Computed values

Calculations on InSb2S4Cl (C2/m) with PBE yield a ΔE_f of -0.48 eV per atom. Calculations on BaTm2ZnO5 (Pnma) with PBE0 yield a ΔE_f of -3.06 eV per atom. Calculations on WCl4 (C2/m) with AM05 yield a μ_spin(W) of 0.00 Bohr magnetons. Calculations on T′-Nd2CuO4 (I4/mmm) with revTPSS (remark: without LO-TO splitting) yield a top zone-centre optical mode of 506 cm-1. Experimentally, it has a highest zone-centre phonon of 511 cm⁻¹ (tetragonal T' structure, single crystal, infrared reflectivity). With vdW-DF-cx, we obtain for Fe4O5 (Cmcm) a μ_spin(Fe) of 3.38 Bohr magnetons and a μ_spin(O) of 0.16 Bohr magnetons. Calculations on orthorhombic CrAs with vdW-DF2 (remark: in its own antiferromagnetic order) yield a net spin moment of 0.00 μB per atom. In the lab, CrAs (zincblende, F-43m) shows a saturation moment per atom of 1.5 μB (film, 300 K, epitaxial on GaAs(001), field in plane, SQUID magnetometry). With vdW-DF-cx, we obtain for cubic BaSnO3 (Pm-3m) a computed bandgap energy of 0.85 eV. In experiments on BaSnO3 (Pm-3m), the band gap is 2.99 eV (cubic perovskite, single crystal, 300 K, optical absorption). With AM05, we obtain for diamond cubic Sn (remark: the same as without the splitting, since it has no polar mode) a highest Γ phonon frequency (with NAC) of 179 cm-1. As measured, Sn (Fd-3m) has a zone-centre LO phonon of 200 cm⁻¹ (298 K, semiconducting form). With PBE, we obtain for scheelite-type PbWO4 (I41/a) a ΔE_f of -1.93 eV per atom. In experiments on PbWO4 (I41/a), the formation enthalpy is -1121 kJ/mol (298 K). With rev-vdW-DF2, we obtain for pyrophanite (MnTiO3) (R-3) a volume of 10.7 Å^3/atom. Experimentally, MnTiO3 (R-3) has a volume of 10.89 Å³/atom (diffraction). With RPBE, we obtain for anatase TiO2 (I41/amd) a ΔE_f of -2.88 eV per atom. In the lab, it shows a formation enthalpy of -940 kJ/mol, or -3.25 eV/atom (anatase, 298 K). With r²SCAN+D3, we obtain for Ca2AlTaO6 (P21/c) a volume of 11.0 Å^3/atom. Calculations on C15 TaV2 (Fd-3m) with vdW-DF3-opt2 yield a polycrystalline shear modulus G of 34.9 GPa, an orientation-averaged Young's modulus of 99.2 GPa, a Poisson coefficient ν in the isotropic approximation of 0.420, an elastic stiffness coefficient c11 of 263 GPa, an elastic stiffness coefficient c12 of 177 GPa and an elastic stiffness coefficient c13 of 177 GPa. As measured, TaV2 (Fd-3m) has a shear modulus of 47.8 GPa (10 K, resonant ultrasound spectroscopy) and a Poisson's ratio of 0.375 (300 K, resonant ultrasound spectroscopy). As measured, TaV2 (alloy, Im-3m) has a Young's modulus of 143.8 GPa (295 K, resonant ultrasound spectroscopy). Calculations on ZrB12 (Fm-3m) with revPBE yield a ΔE_f of -0.22 eV per atom. With PBEsol, we obtain for InSb a ΔE_f of -0.08 eV per atom. As measured, it has a formation enthalpy of -34.1 kJ/mol (298 K, tin solution calorimetry). Calculations on PrH2 (Fm-3m) with PBE+D3 yield a ΔE_f of -0.66 eV per atom. In experiments on it, the formation enthalpy is -200 kJ/mol (single crystal, 298 K). Calculations on Ni3TeO6 (R3) (on the r2SCAN+U structure) with CAM-B3LYP yield a computed minimum direct band gap of 6.57 eV. Experimentally, it has a band gap of 2.6 eV (single crystal, optical transmittance). Calculations on rock-salt EuS (Fm-3m) with PBE+D3 yield an elastic stiffness coefficient c33 of 158 GPa, an elastic stiffness coefficient c44 of 28.6 GPa and an elastic stiffness coefficient c66 of 28.6 GPa. Measurements on it find a C44 of 27.3 GPa (NaCl type, single crystal). With BEEF-vdW, we obtain for CaIrO3 (Cmcm) a ΔE_f of -1.71 eV per atom. Calculations on PbSiO3 (P2/c) with BEEF-vdW yield a volume of 15.8 Å^3/atom. Experiment gives it a volume of 14.93 Å³/atom (diffraction). Calculations on tetragonal BiOBr with r²SCAN+rVV10 (remark: the highest polar mode's) yield a long-wavelength transverse optical (TO) phonon frequency of 474 cm-1. Calculations on LiCa3OsO6 (R-3c) with PBE0 yield a μ_spin(Os) of 1.40 Bohr magnetons. Experimentally, LiCa3OsO6 (R-3c) has an ordered moment of 2.2 μB (for Os, neutron powder diffraction). Calculations on MnP-type PdGe (Pnma) with HSE06 yield a ΔE_f of -0.54 eV per atom. Calculations on AlB2-type YB2 with HSEsol yield a lattice parameter a of 3.274 Å and a unit-cell parameter c of 3.824 Å. In experiments on YB2 (P6/mmm), a = 3.298 Å (AlB2 type). With HSE06+D3, we obtain for CeSi (Pnma) a ΔE_f of -0.94 eV per atom. Calculations on cubic Mg2Sn (based on the r2SCAN crystal structure) with r²SCAN with independent particles and HSE06's gap (remark: at long wavelengths) yield a n of 3.93 and a linear birefringence of 0.000. As measured, Mg2Sn (Fm-3m) has a refractive index of 4.2 (at 550 nm, approximate value). Calculations on alpha-WB (I41/amd) with RPBE yield a polycrystalline shear modulus G of 196 GPa, an orientation-averaged Young's modulus of 492 GPa, a Poisson coefficient ν in the isotropic approximation of 0.253, an elastic stiffness coefficient c11 of 541 GPa, an elastic stiffness coefficient c12 of 227 GPa and an elastic stiffness coefficient c13 of 226 GPa. Experiment gives WB (β, orthorhombic Bf CrB-type, Cmcm) a Young's modulus of 608 GPa. With RPBE, we obtain for AlB2-type ScB2 a ΔE_f of -0.81 eV per atom. Experiment gives it a formation enthalpy of -63.3 kcal/mol (298 K). With MS2, we obtain for CaC2-type KO2 a ΔE_f of -0.92 eV per atom. As measured, it has a formation enthalpy of -285 kJ/mol, or -0.983 eV/atom (298 K, Kubaschewski thermochemical tables). Calculations on NaVSi2O6 (C2/c) with BLYP yield a lattice parameter a of 9.865 Å, a unit cell dimension b of 8.872 Å, a unit-cell parameter c of 5.406 Å and a β of 107.19 °. In the lab, it shows a = 9.634, b = 8.741, c = 5.296 Å (on the paper's own axes). Calculations on orthorhombic V2C with PBE+D3 yield a lattice parameter a of 4.494 Å, a unit cell dimension b of 5.679 Å and a unit-cell parameter c of 4.974 Å. Measurements on V2C (Pbcn) find a = 4.57, b = 5.742, c = 5.026 Å (diffraction, on the paper's own axes). With B3LYP, we obtain for ErBiW2O9 (Pnma) (based on the r2SCAN crystal structure) (remark: 4f levels left out) a computed minimum direct band gap of 4.73 eV.